Calculated properties

* trigonal MgPd3Au2 in P-3m1: r²SCAN V/N 16.0 Å^3/atom
* tetragonal CsRbLi2Se2 in P4mm: PBE0 V/N 28.0 Å^3/atom
* VIr3 in Pm-3m: SCAN+rVV10 V/N 13.2 Å^3/atom [experiment: volume 13.83 Å³/atom (diffraction)]
* rhombohedral Ga3Al2P2Sb3 in R3m: HSE06 V/N 25.3 Å^3/atom
* tetragonal Cs2SrH4 in I4/mmm: PBEsol V/N 25.0 Å^3/atom
* wolframite-type zinc molybdate, (100) in-plane biaxial strain of -1.5%: PBEsol V/N 10.7 Å^3/atom [experiment: unstrained ZnMoO4 (P-1): volume 14.27 Å³/atom (diffraction)]
* CsLuO2 in P63/mmc: rMS-RPBEl V/N 18.2 Å^3/atom
* rhombohedral TiSnPtS6 in R3, pressurized to 4 GPa: SCAN+rVV10 V/N 19.0 Å^3/atom
* rhombohedral ZnIn2SnO6 in R3, +1.2% [0001] uniaxial strain: PBEsol+D3 V/N 12.2 Å^3/atom
* rhombohedral ordered SnSe0.5Te0.5 in R-3m: PET-OMat-S (machine-learned potential) V/N 30.2 Å^3/atom
* HfZr2Pt3Sn3 in Amm2: PBEsol V/N 19.4 Å^3/atom
* cubic MgPdCuGa in F-43m: r²SCAN V/N 14.4 Å^3/atom
* BaPbLu4O8 in Amm2, -3% biaxial strain in the (001) plane: CHGNet 0.3.0 (machine-learned potential) V/N 14.4 Å^3/atom
* TaVFe4Ga2 in I4/mmm: r²SCAN V/N 12.1 Å^3/atom
* tetragonal BaSrZr2O6 in I-42m: AM05 V/N 14.2 Å^3/atom
* trigonal Zr3Nb2MoN6 in P3m1: PBEsol V/N 11.0 Å^3/atom
* Cs2SrSn2SeS3 in Cm: PBEsol V/N 31.8 Å^3/atom
* orthorhombic CaSO2 in Aea2: PBEsol V/N 13.9 Å^3/atom
* monoclinic ordered Ge0.75Si0.25C in Pm: LDA V/N 11.8 Å^3/atom
* cubic ordered Sc0.75Al0.25N in Pm-3m, pressurized to 15 GPa: SOGGA11 V/N 10.1 Å^3/atom
* orthorhombic TaVNi6 in Cmmm, +1% [100] uniaxial strain: PBEsol V/N 11.4 Å^3/atom
* orthorhombic MgCd2ZnSTe3 in Amm2: PET-OMat-S (machine-learned potential) V/N 31.5 Å^3/atom
* monoclinic Ti2Rh3Au in P2/m: r²SCAN V/N 14.8 Å^3/atom
* trigonal BeZnSeTe in P3m1, pressurized to 1 GPa: PBEsol V/N 21.9 Å^3/atom
* V2Rh3 in Immm, at 12 GPa: HSE06 V/N 12.8 Å^3/atom
* orthorhombic Pt3Ag in Cmmm: r2SCAN+SOC V/N 15.6 Å^3/atom [experiment: Pt3Ag (Pm-3m): volume 14.83 Å³/atom (diffraction)]
* trigonal GaAlNAs in P3m1, pressurized to 3 GPa: PBEsol V/N 16.0 Å^3/atom
* orthorhombic ordered Ga0.75Al0.25Sb in Amm2: r2SCAN+D3(BJ)-ATM V/N 28.6 Å^3/atom
* L12 Pt3Ni: optB88-vdW V/N 14.7 Å^3/atom
* orthorhombic Na2PbI4 in Cmmm, (001) in-plane biaxial strain of -2.4%: r²SCAN V/N 37.8 Å^3/atom
* orthorhombic CN in Pnnm, (010) in-plane biaxial strain of -3%: HSE06 V/N 5.8 Å^3/atom
* tetragonal Pt5SnSb in P4/mmm: PET-OMat-S (machine-learned potential) V/N 18.0 Å^3/atom